Simulation summary

| compound | symmetry | case | functional | remark | result | expt. |
|---|---|---|---|---|---|---|
| rhombohedral Mg2HgZn2Te5 | #160 | - | DFT (PBEsol) | - | electron band mass 0.07 m₀ | - |
| Bi3O4Br | P4/mmm | - | DFT (PBEsol) | - | cell volume per atom 17.8 Å3/atom | Bi3O4Br (Pnna): volume = 19.23 Å³/atom (diffraction) |
| orthorhombic PbCl2 | - | at 2 GPa | r2SCAN meta-GGA | without LO-TO splitting | highest optical phonon frequency at Γ 232 cm-1 | - |
| triclinic Cd4Hg2S4TeSe | #1 | (001) biaxial strain, ε = +3% | Stillinger-Weber (force field) | without LO-TO splitting | highest optical phonon frequency at Γ 347 cm-1 | - |
| Ga2AlN2P | P3m1 | - | HSE06 hybrid DFT | - | cell volume per atom 13.8 Å3/atom | - |
| tetragonal In2GeTe | #122 | - | BLYP | - | calculated band-gap energy 0.00 eV | - |
| monoclinic Sr2CAs2ClBr | #8 | - | HSE06 hybrid DFT | - | d_min(C–first shell) 1.749 angstrom; maximum first-shell C–neighbour separation r_max 1.750 angstrom | - |
| Mg4LaY | F-43m | - | PET-OMAD-S (machine-learned potential) | - | frequency of the lowest Γ-point optical mode (negative values denote imaginary frequencies) 70.27 cm-1 | - |
| tetragonal AuAg2In | #123 | - | DFT-LDA | - | density of electronic states g(E) within roughly 0.2 eV on either side of the Fermi level 0.273 states/eV per atom; average band velocity magnitude at EF 12.36 10⁵ m/s | - |
| trigonal Ge2S2SeTe | #156 | - | rVV10 | - | bulk modulus B0 39 GPa | - |
| TiPt2Ni | P4/mmm | on the lattice of ZrPt2Ni | r2SCAN meta-GGA | - | net magnetization 0.00 μ_B/atom | - |
| cubic MnIrCoGe | #216 | at 9 GPa | r2SCAN-L | - | density of electronic states g(E) within roughly 0.2 eV on either side of the Fermi level 0.253 states/eV per atom; average band velocity magnitude at EF 6.088 10⁵ m/s; spin polarisation of the electronic states near the Fermi level 97.60 %; largest local magnetic moment (spin contribution) 3.372 Bohr magnetons | - |